Simulation summary

[revPBE] L10 iron palladium: magnetic moment per atom = 1.66 μ_B/atom; vs measured: Fe0.5Pd0.5 (alloy, Fm-3m): saturation moment per atom 1.604 μB
[PBEsol] Na4VO4 in I-4: theoretical energy band gap = 0.00 eV
[GW (G0W0@PBEsol)] ε-indium(II) selenide in P-6m2: theoretical minimum direct energy gap = 0.842 eV; vs measured: band gap 1.31 eV (4 K, near-band-edge photoluminescence peak)
[HSE06@PBE] gallium monoselenide, 2D form, strained -1% along both in-plane axes: conduction band minimum below the vacuum level = 3.17 eV
[PBEsol] BaCd2Sb2 in P-3m1 (remark: doubtful): density of electronic states g(E) within roughly 0.2 eV on either side of the Fermi level = 0.045 states/eV per atom
[PBE] ordered Mg0.25Cd0.25Zn0.5O in Pm, biaxially strained by +0.8% in the (001) plane: hole effective mass (harmonic mean over directions) = 0.534 m_e, energy difference ΔE with respect to the unstrained lattice = 0.812 meV atom⁻¹, average in-plane stress (tensile positive) = 1.230 GPa
[r2SCAN] CuAu-I ordered In0.5Ga0.5As (remark: doubtful: the gap is so narrow that the bands may be inverted): average electron effective mass = 0.02 m_e
[PBE] ordered Mg0.25Zn0.75O in Pmm2, biaxially strained by -1.5% in the (001) plane: length of lattice vector a = 3.228 angstrom, b-axis lattice constant = 6.439 angstrom, unit-cell parameter c = 4.705 angstrom, calculated density = 4.830 g/cm³, mean NN distance = 1.989 angstrom, distance from oxygen to the closest atom in its first coordination shell = 1.973 angstrom
[PBEsol] SnSiO4 in P21212: K0 = 238 GPa
[r2SCAN] NaLiVF6 in P1: magnetic moment per atom = 0.11 μ_B/atom
[MACE-MPA-0 (machine-learned potential)] ordered CuAl0.5Ga0.5O2 in P-3m1, biaxially strained by -3% in the (0001) plane: energy difference ΔE with respect to the unstrained lattice = 18.12 meV atom⁻¹, average in-plane stress (tensile positive) = -9.650 GPa
[WC] MnCo2Ge in Fm-3m, lattice parameters set to MnCo2Si values: magnetic moment per atom = 1.25 μ_B/atom; vs measured: unstrained MnCo2Ge (L21, Fm-3m): saturation moment per atom 1.28 μB (spontaneous magnetisation at 4.2 or 5 K)
[PBEsol] CuInSiO4 in I212121: theoretical energy band gap = 0.00 eV
[PBE+D3(BJ)] ordered WSe1.75Te0.25 in P3m1, biaxially strained by +3% in the (0001) plane: relative change in the (0001) interplanar spacing = -1.129 %
[PBEsol] Sc3BTl in Pm-3m: density of electronic states g(E) within roughly 0.2 eV on either side of the Fermi level = 0.869 states/eV per atom
[MS2] ordered Si0.125Ge0.875 in P-43m, biaxially strained by -1% in the (001) plane: theoretical minimum direct energy gap = 0.737 eV